Crystal & Space group & Case & measured & Functional & Remark & Result \\
\hline
Hf3ZrSSe7 & - & sheet & - & HSE03 & - & ionization potential (IP) 5.9 eV \\
rutile-type silica & - & - & formation enthalpy = -874.4 kJ/mol (stishovite, 298 K) & SevenNet-l3i5+D3(BJ) (machine-learned potential) & - & formation energy -2.7 eV/atom \\
TbCoAs & #194 & - & - & DFT-PBE & - & volume per atom 18 Å³ per atom \\
Zn2SSe & P3m1 & - & - & DFT-PBEsol & - & volume per atom 21 Å³ per atom \\
Ba₂ZrMnO₆ & #123 & - & - & DFT-PBE & - & theoretical density 6.186 g/cm^3; mean nearest-neighbour (NN) spacing 2.165 Å; lattice constant a 4.142 Å; lattice parameter c 8.085 Å; mean distance between the zirconium site and the 6 closest atoms 2.098 Å \\
Fe₅CoPtNi & #123 & +0.8% uniaxial strain along [010] & - & DFT-PBEsol & - & volume per atom 12 Å³ per atom \\
Sn₂Si₃Ge₅ & #160 & -3% uniaxial strain along [1-100] & - & RPBE & - & calculated energy gap 0.0 eV \\
covellite copper monosulfide & - & at 2.5 GPa & CuS (P63/mmc) at ambient pressure: volume = 16.82 Å³/atom (55 K, diffraction) & DFT-PBEsol & - & volume per atom 16 Å³ per atom \\
YScIn₂N₄ & #74 & Imma order with 62% unlike pairs & - & MACE-MPA-0 (machine-learned potential) & - & incompressibility 159 GPa \\
tetragonal WSi2 & I4/mmm & - & a = 3.218, c = 7.9 Å (tetragonal), density = 9870 kg/m³, or 9.87 g/cm³ (C11b) & DFT-PBE & - & lattice constant a 3.227 Å; lattice parameter c 7.865 Å; theoretical density 9.729 g/cm^3; mean nearest-neighbour (NN) spacing 2.612 Å \\
CoNi₃Si₈ & #65 & +2% uniaxial strain along [001] & - & CHGNet 0.3.0 (machine-learned potential) & - & E(ε) − E(0) 0.433 meV atom⁻¹; uniaxial stress σ (positive in tension) 0.357 GPa \\
CdZn₅S₆ & #156 & - & - & Stillinger-Weber (force field) & - & volume per atom 21 Å³ per atom \\
TaNbC₂ & #164 & - & - & DFT (LDA) & - & average DOS within approximately ±0.4 eV of the Fermi level 0.329 states/eV per atom \\
Sr₂PH & #156 & - & - & DFT-PBE & - & electron effective mass m* 1.44 mₑ \\
beta-silicon nitride & - & started as P63 & volume = 10.40 Å³/atom (295 K, diffraction) & DFT-PBE & - & volume per atom 11 Å³ per atom \\
Cd₆S₃SeTe₂ & #25 & - & - & HSE06@PBE & - & calculated Eg (direct) 1.304 eV \\
Hf₃ZrO₈ & #111 & +1% biaxial strain in the (001) plane & - & DFT (LDA) & doubtful & hole effective mass (harmonic mean over directions) 1.634 mₑ \\
Ge₄Si & #166 & - & - & DFT-PBEsol & - & lattice constant a 3.975 Å; lattice parameter c 48.62 Å; theoretical density 4.772 g/cm^3; mean nearest-neighbour (NN) spacing 2.420 Å \\
Ti2NbCo9 & Cmmm & +2.4% uniaxial strain along [100] & - & DFT-r2SCAN & - & average DOS within approximately ±0.4 eV of the Fermi level 1.093 states/eV per atom; E(ε) − E(0) 6.339 meV atom⁻¹; uniaxial stress σ (positive in tension) 7.687 GPa \\
InCu₃O₂ & #51 & - & - & DFT-r2SCAN & - & average DOS within approximately ±0.4 eV of the Fermi level 0.131 states/eV per atom \\
Ni₃AgCuIn & #156 & - & - & MACE-MPA-0 (machine-learned potential) & without LO-TO splitting & ω_max(Γ) 214 cm⁻¹ \\
ScAlN₂ & #12 & - & - & DFT-PBE & - & mean distance between the aluminum site and the 6 closest atoms 2.125 Å \\
CoPtNi₂Si₄ & #6 & -1% biaxial strain in the (001) plane & - & DFT-PBEsol & - & volume per atom 12 Å³ per atom \\
PbTaSbO6 & F-43m & - & - & DFT-PBEsol & - & calculated energy gap 2.8 eV \\
Pt₆Ge₂Si & #189 & - & - & DFT-r2SCAN & doubtful: it includes the strain energy of another functional's geometry & formation energy -0.5 eV/atom \\
Co (cobalt) & #225 & - & volume = 11.13 Å³/atom (291 K, diffraction) & DFT-PBE & - & volume per atom 11 Å³ per atom \\
YLuAl₂O₆ & #121 & at 15 GPa & - & PET-OMat-S (machine-learned potential) & without LO-TO splitting & ω_max(Γ) 853 cm⁻¹ \\
MgZnO₂ & #166 & - & MgZnO2 (alloy, P63mc): band gap = 4.5 eV (film) & HSE06+D3(BJ) & - & calculated energy gap 4.1 eV \\
CoNi₂As₃ & #36 & - & - & DFT-PBE & - & highest spin moment of any atom 0.000 Bohr magnetons \\
hexagonal rhenium diboride & #194 & +1% uniaxial strain along [1-100] & - & PET-OMat-S (machine-learned potential) & without LO-TO splitting & ω_max(Γ) 769 cm⁻¹ \\
Ba₂Sn₃ & #71 & - & - & MACE-MPA-0 (machine-learned potential) & without LO-TO splitting & ω_max(Γ) 112 cm⁻¹ \\
V₃Fe₃Co₂ & #115 & - & - & DFT-PBEsol & - & lattice constant a 4.011 Å; lattice parameter c 5.641 Å; theoretical density 8.019 g/cm^3; mean nearest-neighbour (NN) spacing 2.431 Å; minimum first-shell distance around Fe 2.421 Å; longest Fe bond length in the first coordination shell 2.463 Å \\